First-principles data

At the PBE+U level, CsFeV<sub>2</sub>O<sub>7</sub> [P2/c] shows a lattice constant a of 8.989 Å, a lattice constant b of 5.019 Å, a lattice constant c of 7.037 Å and a β of the conventional cell of 100.3 °.
According to DFT-r2SCAN, KSn<sub>2</sub>Br<sub>5</sub> [I4/mcm] (at the lattice parameters of KSn<sub>2</sub>I<sub>5</sub>) has a mean distance to the nearest neighbour of 2.901 Å and a mean distance from the Br site to its first shell of neighbours of 2.966 Å.
According to DFT-PBEsol, WReO<sub>6</sub> [P4/mmm] ((001) biaxial strain, ε = +0.75%) has a calculated band gap of 0.00 eV.
At the PET-OMAD-S (machine-learned potential) level, BaHfPt2 [Amm2] shows a bulk modulus of 67 GPa.
At the DFT-PBE level, SnGeSiO<sub>6</sub> [P2] shows a lattice constant a of 5.397 Å, a lattice constant b of 6.035 Å, a lattice constant c of 5.538 Å, a density of 3.297 g/cm³, a mean distance to the nearest neighbour of 1.702 Å and a β of the conventional cell of 118.3 °.
According to DFT-PBE, orthorhombic La<sub>2</sub>TiO<sub>5</sub> (uniaxial [100] strain of -1%) has a lattice constant a of 10.95 Å, a lattice constant b of 3.940 Å, a lattice constant c of 11.60 Å, a density of 5.387 g/cm³, a mean distance to the nearest neighbour of 2.082 Å and a shortest distance from La to its first shell of neighbours of 2.394 Å. In experiments on La2TiO5 (Pnma), a = 11.009, b = 3.943, c = 11.406 Å (diffraction, on the paper's own axes). In experiments on unstrained La2TiO5 (Pnma), the density is 5500 kg/m³.
According to DFT-PBE, PbZnSe2 [P3m1] (at 2 GPa) has a volume of 29.2 Å³ per atom.
According to HSE06@PBE, ilmenite-type CaSnO<sub>3</sub> (uniaxially strained by +1% along [0001], zero transverse strain) has a calculated smallest direct gap of 4.943 eV.